Computed values

crystal & space group & case & functional & remark & result & experimental value \\
\hline
orthorhombic Mo$_3$Rh$_4$Co & Cmm2 & - & r²SCAN & - & volume 14.0 Å³ per atom & - \\
orthorhombic YGaS$_3$ & Pnma & - & HSE06 & - & calculated smallest direct gap 2.286 eV & - \\
HgZn2Te3 & Cm & Cm order & PET-OMat-S (machine-learned potential) & - & formation energy -0.36 eV per atom & - \\
monoclinic CaO$_6$Br$_2$ & C2/c & - & r²SCAN & - & volume 15.1 Å³ per atom & - \\
orthorhombic Cs$_2$PdF$_3$Br & Amm2 & - & vdW-DF2 & doubtful: it relaxed to a cell whose proportions differ from the given one's by over 8% & electron effective mass 1.66 electron masses & - \\
rhombohedral CsRb$_4$CuSb$_2$ & R$\bar{3}$m & applied [0001]–[1$\bar{1}$00] shear of +2.25% & SCAN+rVV10 & - & calculated band gap 1.08 eV & - \\
rhombohedral Sr$_3$V$_2$O$_8$ & R$\bar{3}$m & +0.75% uniaxial strain parallel to [1$\bar{1}$00] & r²SCAN & - & volume 14.2 Å³ per atom & unstrained Sr3V2O8 (R-3m): volume = 14.10 Å³/atom (diffraction) \\
orthorhombic PtAgCuAl & Pmmm & applied [010]–[100] shear of +1.5% & r²SCAN & - & density of states within about 0.2 eV of the Fermi level 0.350 states/eV per atom; mean Fermi velocity 7.551 10⁵ m/s; energy relative to the unstrained cell 1.007 meV/atom; shear stress 1.470 GPa & - \\
tetragonal KNaCdSnS$_4$ & I$\bar{4}$ & I$\bar{4}$ chemical order, 33% hetero-pairs & PBE0 & doubtful: it includes the strain energy of another functional's geometry & energy relative to the I-4 order with 100% unlike pairs 123.1 meV/atom & - \\
orthorhombic PtAg$_3$Cu$_4$ & Pmm2 & biaxially strained by +0.75% in the (010) plane & SevenNet-0 (machine-learned potential) & - & energy relative to the unstrained cell 0.513 meV/atom; mean in-plane stress, positive in tension 0.733 GPa & - \\
anti-NiAs-type NbN & - & +3% uniaxial strain parallel to [11$\bar{2}$0] & optPBE-vdW & - & density of states within about 0.2 eV of the Fermi level 0.217 states/eV per atom; mean Fermi velocity 4.410 10⁵ m/s; energy relative to the unstrained cell 13.49 meV/atom; uniaxial stress, positive in tension 13.34 GPa & - \\
cubic Cu$_3$AsS$_4$ & P$\bar{4}$3m & +2% uniaxial strain parallel to [001] & r²SCAN & - & density of states within about 0.2 eV of the Fermi level 0.277 states/eV per atom; energy relative to the unstrained cell 1.209 meV/atom; uniaxial stress, positive in tension 1.140 GPa & - \\
trigonal TlNiAlF$_6$ & P312 & - & GGA-PBEsol & - & electron effective mass 5.05 electron masses & - \\
rhombohedral SrSiF$_6$ & R$\bar{3}$ & - & LDA & - & volume 12.7 Å³ per atom & - \\
NbMn8Fe3 & P3m1 & on the lattice of NbMn8Ru3 & GGA-PBEsol & doubtful & magnetic moment 0.29 μB per atom & - \\
tetragonal WO3 & P4/ncc & - & r²SCAN & - & onset of strong absorption (10 per μm) 2.294 eV; refractive index at 589 nm 3.024; refractive index at 193 nm 1.174; extinction coefficient at 193 nm 1.136 & WO3 (P21/c): refractive index = 2.3 \\